Calculated properties

Calculations on monoclinic SnPbGeTe3 (Cc) with DFT-PBEsol yield a cell volume per atom of 30.4 Å^3/atom.
With PET-OMAD-S (machine-learned potential), we obtain for CaMg3 (P63/mmc) a C44 of 13.24 GPa, a νH of 0.299, a polycrystalline longitudinal elastic wave velocity vl of 5.142 km/s, a shear sound speed (polycrystalline) of 2.755 km/s and a θD from elastic constants of 309.2 K.
With DFT-r2SCAN, we obtain for monoclinic Cs2Al2P2S (C2/m) a hole effective mass mh* harmonically averaged over directions of 0.672 m0.
With MACE-MPA-0 (machine-learned potential), we obtain for orthorhombic RuAl2 (Fddd) (+1.5% uniaxial strain along [010]) (remark: without LO-TO splitting) a highest phonon wavenumber at q = 0 (without LO–TO splitting) of 375 1/cm.
With r2SCAN-L, we obtain for Si3C (C2/m) (+0.75% biaxial strain in the (001) plane) a D(E) averaged from about 0.2 eV below to about 0.2 eV above EF of 0.246 states/eV per atom.
With DFT-HSE06, we obtain for monoclinic Tl2In3P3S3 (Pm) an enthalpy of formation of -0.26 eV/atom.
Calculations on tetragonal Fe3CoMn2 (P4/mmm) (at 10 GPa) with SevenNet-l3i5 (machine-learned potential) yield a cell volume per atom of 10.5 Å^3/atom.
With DFT-r2SCAN, we obtain for trigonal Nb2CuCS2 (P3m1) (at 2.5 GPa) a volumetric change of -1.469 %.
With DFT-PBEsol, we obtain for trigonal In4Ga2P3As3 (P3m1) (at 4 GPa) a cell volume per atom of 23.6 Å^3/atom.
Calculations on Na2Ga2O2SSe (Pm) (+2% biaxial strain in the (001) plane) with DFT-r2SCAN yield a cell volume per atom of 19.5 Å^3/atom.
Calculations on tetragonal ScTiCo4Al2 (P4/mmm) with BLYP yield a magnetization M of 0.11 μB per atom.
Measurements on unstrained AlN (P63mc) find a volume of 10.43 Å³/atom (diffraction). With DFT-r2SCAN, we obtain for cubic aluminum nitride (AlN) (F-43m) (-2% uniaxial strain along [110]) a cell volume per atom of 10.3 Å^3/atom.
Calculations on cubic BaCa3Pd (Pm-3m) with DFT-HSE06 (remark: doubtful) yield a D(E) averaged from about 0.2 eV below to about 0.2 eV above EF of 0.643 states/eV per atom.
With DFT-r2SCAN, we obtain for tetragonal Ti2ZrNi (P4/mmm) (on the lattice of Ti2NbNi) a calculated E_gap of 0.00 eV.
With DFT-HSE06, we obtain for δ-Pd2Al3 (-1% biaxial strain in the (11-20) plane) a cell volume per atom of 15.7 Å^3/atom.
With DFT-r2SCAN, we obtain for Cd4MgHgSe5Te (Cm) a softest optical mode frequency at q = 0 (negative if unstable) of 22.12 1/cm.